formula & space group & case & functional & remark & result & experiment \\
\hline
Ti$_{4}$Zr$_{3}$N$_{7}$ & Immm & (100) plane strained biaxially by -2% & r2SCAN meta-GGA & - & density of states within about 0.4 eV of the Fermi level 0.372 states/eV per atom & - \\
Si3C & P3m1 & +1.6% biaxial strain in the (0001) plane & Tersoff (force field) & - & volume 15.3 Å³ per atom & - \\
LaLuAl2O6 & Fm-3m & - & GGA-PBEsol & - & hole mass (harmonic mean over directions) 0.772 m_e; shear modulus (Hill average) 143.6 GPa; Young's modulus (Hill average) 352.0 GPa; elastic constant C11 384.9 GPa; elastic constant C12 128.3 GPa & - \\
In$_{2}$Ba$_{2}$O$_{5}$ & Pmm2 & - & HSE06@PBE & - & calculated band gap 1.91 eV & In2Ba2O5 (Ima2): optical gap = 2.94 eV (at an unstated temperature, by diffuse reflectance spectroscopy, on a polycrystal) \\
Cu$_{2}$Co & I4/mmm & (110) plane strained biaxially by -1% & r2SCAN meta-GGA & - & density of states within about 0.2 eV of the Fermi level 0.611 states/eV per atom; mean Fermi velocity 4.602 10⁵ m/s; spin polarisation near the Fermi level -56.80 %; largest spin moment on one atom 1.845 μB & - \\
BAlAs$_{2}$ & P$\bar{3}$m1 & - & MACE-MPA-0 (machine-learned potential) & without LO-TO splitting & top optical phonon 225 cm⁻¹ & - \\
ordered AlP$_{0.5}$As$_{0.5}$ & P3m1 & ε_[0001] = +1%, uniaxial & GFN1-xTB (tight binding) & - & volume 21.6 Å³ per atom & - \\
HfTiO4 & P4/nbm & started as P4/nbm & GGA-PBEsol & - & calculated smallest direct gap 3.058 eV & - \\
Sr3Ti2SnO9 & P4/mmm & -2.4% uniaxial strain along [001], other dimensions held & rigid-ion Morse (force field) & - & energy relative to the unstrained cell 6.669 meV/atom; uniaxial stress, positive in tension -7.410 GPa & - \\
SnZrS2Se2 & P2/m & - & PBE+D3(BJ) & - & mean distance from the Zr site to its 6 nearest neighbours 2.655 Å & - \\
ordered Ba$_{0.5}$Sr$_{0.5}$TiO$_{3}$ & Cm & - & optB86b-vdW & - & mean electron mass 0.78 electron masses & - \\
ordered Cd$_{0.5}$Hg$_{0.5}$S$_{0.5}$Se$_{0.5}$ & P3m1 & (0001) plane strained biaxially by -1% & B3LYP & - & calculated band gap 1.01 eV & - \\
NbSn2 & Fddd & +2.4% uniaxial strain along [001] & DFT-LDA & - & density of states within about 0.4 eV of the Fermi level 0.542 states/eV per atom & - \\
ordered Mg$_{0.5}$Zn$_{0.5}$SnO$_{3}$ & R3 & - & HSE03 & - & calculated band gap 3.32 eV & - \\
WV$_{7}$CN$_{5}$ & Amm2 & +3.6% [100]/[010] shear strain & SevenNet-0 (machine-learned potential) & - & energy relative to the unstrained cell 4.725 meV/atom; shear stress 4.249 GPa & - \\
Mg2ZrSiO6 & R3 & - & SevenNet-0 (machine-learned potential) & without LO-TO splitting & top optical phonon 681 cm⁻¹ & - \\